compound	symmetry	system	theory	result	experimental value
tetragonal Fe₂Mn₅O₈	#119	-	r²SCAN+U	calculated electronic band gap 1.21 eV	-
hexagonal CsRbTe₂	#187	-	DFT (r2SCAN)	calculated electronic band gap 0.68 eV	-
monoclinic Br₅Hg₂Rb	#11	-	r²SCAN+rVV10	shear modulus 5 GPa; Young's modulus 14 GPa	-
tetragonal INdO	#129	-	DFT-PBE	formation enthalpy -2.66 eV atom⁻¹	-
CrVO3	R32	-	r²SCAN+U	calculated electronic band gap 1.31 eV	-
tetragonal Hf₂O₇Pb₃	#139	-	HSE06+D3	atomic volume 14.6 Å^3/atom	-
orthorhombic CPZr₃	#63	-	DFT (r2SCAN)	magnetic moment per atom 0.00 Bohr magnetons per atom	-
orthorhombic PtY₃	#62	-	DFT (r2SCAN)	atomic volume 28.0 Å^3/atom	-
triclinic F₅MgNi	#2	-	r²SCAN+U	formation enthalpy -2.64 eV atom⁻¹	-
Sc3Ti3Al2Ge2	Pmm2	-	DFT-PBE	maximum atomic magnetic moment μ_max 0.73 μ_B; magnetisation μ0M 0.00 T; magnitude of the spin polarisation P at the Fermi energy 0.0 %; FM stabilisation energy against the most favourable competing order -11 meV per magnetic atom	-
triclinic diiron nickel tetraoxide (NiFe₂O₄)	#2	-	r²SCAN+U	maximum atomic magnetic moment μ_max 3.96 μ_B; magnetisation μ0M 0.00 T; FM stabilisation energy against the most favourable competing order -183.7 meV per magnetic atom	NiFe2O4 (inverse spinel, Fd-3m): ordered moment 4.73 μB (for Fe, octahedral B site, neutron diffraction); NiFe2O4 (trevorite, Fd-3m): saturation magnetisation 0.339 T
BaPtTe	P213	-	hybrid DFT (HSE06)	calculated electronic band gap 0.86 eV	-
hexagonal mercury difluoride (HgF₂)	#189	-	DFT-PBE	atomic volume 13.6 Å^3/atom	HgF2 (Fm-3m): volume 14.17 Å³/atom (diffraction)
orthorhombic AgCsO	#63	-	GW (G0W0@HSE06)	calculated electronic band gap 3.38 eV	-
monoclinic Ag₂O₆TeZn₂	#12	-	r²SCANh	magnetic moment per atom 0.00 Bohr magnetons per atom	-
Zr2TiI6	R-3m	-	r²SCAN+rVV10	volume increase of the magnetic state relative to the nonmagnetic state 2.35 %; magnetic deformation ΣM 0.60 %	-
CaSO3	Pnma	-	DFT-PBE	magnetic moment per atom 0.00 Bohr magnetons per atom	-
rhombohedral KO₃Ru	#148	transition: Néel	r²SCAN linear response	T_N^MFA (linear response) 984 K; linear-response Curie–Weiss temperature ΘCW -966 K; energy width of the spin-wave dispersion from a linear-response (LR) calculation 218 meV; spin-wave velocity vsw from linear-response theory 78.5 km s⁻¹	-
hexagonal AuLa₂SiZn₂	#187	-	DFT (r2SCAN)	magnetic moment per atom 0.00 Bohr magnetons per atom	-
K2HfAs2	Ibam	-	r²SCAN+rVV10	bulk modulus B 26 GPa	-
monoclinic Au₂NaP₃	#15	-	hybrid DFT (HSE06)	calculated electronic band gap 1.03 eV	-
orthorhombic Ca₂GaLi	#38	-	DFT (r2SCAN)	formation enthalpy -0.24 eV atom⁻¹	-
RbNaBeF4	P3	-	DFT (r2SCAN)	formation enthalpy -3.27 eV atom⁻¹	-
Cs15Fe2O3	P321	-	DFT (r2SCAN)	atomic volume 95.3 Å^3/atom	-
layered perovskite La₂Li₂O₁₀Ti₃	-	-	r²SCAN+U	atomic volume 11.5 Å^3/atom	-
hexagonal tantalum(IV) carbide (TaC)	#194	-	r²SCAN+rVV10	atomic volume 11.6 Å^3/atom	TaC (Fm-3m): volume 11.04 Å³/atom (diffraction)
PbLuCuS3	Cmcm	-	DD-r²SCANH with spin-orbit coupling	calculated electronic band gap 1.98 eV	-
monoclinic CoCrO₅V	#15	-	r²SCAN+U	largest altermagnetic band splitting 0.37 eV; average altermagnetic (AM) splitting of opposite-spin bands 0.063 eV; altermagnetic (AM) stabilisation energy ΔE = min(E_non-AM) − min(EAM) 9.3 meV per magnetic atom	-
trigonal indium thiobromide (InSBr)	#156	-	r²SCAN+rVV10	density 4.81 g/cm^3; energy above the convex hull of competing phases -3 meV atom⁻¹; cohesion energy 3.28 eV atom⁻¹	-
ScTaC2	P63/mmc	-	DFT (r2SCAN)	density 8.88 g/cm^3; cohesion energy 7.48 eV atom⁻¹; DOS at the Fermi level 0.15 per eV per atom	-
orthorhombic As₂BaCaMg	#36	-	r²SCAN+rVV10	density 4.18 g/cm^3; energy above the convex hull of competing phases -35 meV atom⁻¹; cohesion energy 3.80 eV atom⁻¹	-
CsTl4F5	I-4	-	an optimally tuned hybrid (PBE-based)	tuned short-range Hartree–Fock exchange fraction 35.5 %; second central moment of the Wannier function used in the tuning procedure 2.72 Å²	-